Computed values

| formula | space group | system | theory | volume [Å³/atom] | measured |
|---|---|---|---|---|---|
| KGaGeO4 | #82 | - | CHGNet 0.3.0 (machine-learned potential) | 17 | - |
| HfZr7C4P | #160 | - | MACE-MPA-0 (machine-learned potential) | 17 | - |
| GaSeF | #186 | - | PET-MAD-S 1.6 (machine-learned potential) | 16 | - |
| TiS2 | P42/mnm | - | DFT-PBEsol | 19 | TiS2 (C2/m): volume 39.12 Å³/atom (diffraction) |
| SnZrGe2O8 | #111 | - | MACE-MPA-0 (machine-learned potential) | 11 | - |
| Ag8Cd | #139 | - | BEEF-vdW | 19 | - |
| C9H8BrNO | #2 | external pressure of 2 GPa | rVV10 | 9 | C9H8BrNO (P-1) at ambient pressure: volume 10.67 Å³/atom (298 K, diffraction) |
| CuHgTlTe3 | #8 | - | DFT-PBEsol | 32 | - |